DFT results

Crystal & Symmetry & Functional & Theoretical energy band gap [eV] & expt. \\
\hline
NpMgS₃ & P2₁/m & HSE06 & 1.1 & - \\
AgRuVO6 & C2/c & HSE06 & 1.0 & - \\
TaMnO₃F & P1̄ & HSE06 & 4.3 & - \\
OsLi₇O₆ & P1 & r2SCAN & 1.6 & - \\
FeSb₂Se₄ & C2/m & HSE06 & 1.4 & - \\
Tl2PbMnO6 & R3 & HSE06 & 1.5 & - \\
Ir₂NiBa & R3m & HSE06 & 0.0 & - \\
ScTeSe & Cmcm & HSE06 & 0.0 & - \\
Ag4AlF7 & C2/m & HSE06 & 2.5 & - \\
PdNi₅Co₂ & Immm & r2SCAN & 0.0 & - \\
Ir₁₂RhCo₃ & P4/mmm & HSE06 & 0.0 & - \\
CuBS₂ & P2₁ & HSE06 & 2.0 & CuBS2 (I-42d): band gap 3.61 eV (powder, UV-Vis diffuse reflectance) \\